Computed values

rock-salt GaTe (Fm3̄m) by vdW-DF-cx -> mean atomic volume 25.7 Å^3/atom [measured: GaTe (C2/m): volume = 29.94 Å³/atom (diffraction)]
LaAg₂BiS₄ (P2/m) by r2SCAN -> mean atomic volume 22.8 Å^3/atom
Ga₄N₃P (R3m), at 4 GPa by r2SCAN -> mean atomic volume 13.0 Å^3/atom
GaAlSe2 (I4/mcm), +1% biaxial strain in the (001) plane by PBEsol -> mean atomic volume 22.7 Å^3/atom
CdZn₅S₄Te₂ (R3) by PBEsol -> mean atomic volume 22.9 Å^3/atom
Ga₇P₂As₃Sb₂ (Cm), at 1 GPa by r2SCAN -> mean atomic volume 23.3 Å^3/atom
ordered PtGe₀.₅Sn₀.₅ (Fdd2) by MACE-MPA-0 (machine-learned potential) -> mean atomic volume 19.0 Å^3/atom
ZnAl2SnO6 (R3), R3 order with 23% unlike pairs by HSE06 -> mean atomic volume 9.9 Å^3/atom
ordered W₀.₇₅Mo₀.₂₅O₃ (I4mm), ε_biax = -1% in the (110) plane by r2SCAN -> mean atomic volume 13.9 Å^3/atom
RuO4 (C2/c), -1% biaxial strain in the (001) plane by HSE06+D3 -> mean atomic volume 16.1 Å^3/atom
SrPdBr6 (R-3) by SevenNet-l3i5 (machine-learned potential) -> mean atomic volume 31.5 Å^3/atom
ordered Zr₀.₂₅Ti₀.₇₅N (Pm3̄m) by r2SCAN -> mean atomic volume 10.3 Å^3/atom
Ag₃Ru₄ (R3̄m), ε_biax = +2% in the (0001) plane by PET-MAD-S 1.6 (machine-learned potential) -> mean atomic volume 15.5 Å^3/atom
C4H6O2 (Fdd2) by PBEsol+D3(BJ) -> mean atomic volume 8.7 Å^3/atom
RuCo₂NiAl₄ (P4/mmm) by r2SCAN (remark: doubtful) -> mean atomic volume 12.0 Å^3/atom
Sc₂Cu₂Al (Immm) by PET-OMat-S (machine-learned potential) -> mean atomic volume 17.3 Å^3/atom